Simulation summary

Crystal, Symmetry, System, Method, Remark, Valence band maximum below the vacuum level [eV], measured
δ-gallium(II) selenide, -, "two-dimensional structure, 1 monolayer", HSE06@PBE, -, 6.28, GaSe (P-6m2): ionisation energy 5.4 eV (ultraviolet photoemission in ultrahigh vacuum)
cadmium sulphide(10-10) surface, #194, 9.9 Å slab, r²SCAN, -, 5.97, CdS (P63mc): ionisation energy 7.26 eV (photoemission)
MgZnO2, R-3m, "(11-20) surface, 5.9 Å film", DFT-LDA, -, 5.12, -
potassium chloride(110) surface, -, 20.3 Å slab, HSE, -, 6.77, KCl (Fm-3m): ionisation energy 8.72 eV (photoelectric threshold)
lithium aluminum disulfide(11-20) surface, #160, 5.6 Å slab, GGA-PBEsol, -, 6.17, -
wurtzite AlAs, P63mc, "(10-10) surface, 13.9 Å film", DFT-LDA, -, 5.41, AlAs (F-43m): ionisation energy 6 eV
ZrSnN2Cl2, -, sheet, LAK, -, 7.39, -
3R-molybdenum diselenide, #160, "two-dimensional structure, 3 monolayers", DFT-LDA, doubtful, 5.25, -
r-BN, R3m, "sheet, 1 layer", GGA-PBEsol, -, 5.91, -
Mg3SSe2, P-3m1, "(10-10) surface, 6.6 Å film", HSE06@PBE, -, 4.88, -
RbBiO2, C2/c, "(001) surface, 12.6 Å film", GGA-PBEsol, -, 4.34, -
ordered Ga0.5Al0.5P(11-20) surface, #160, 3.9 Å slab, r²SCAN, -, 6.11, -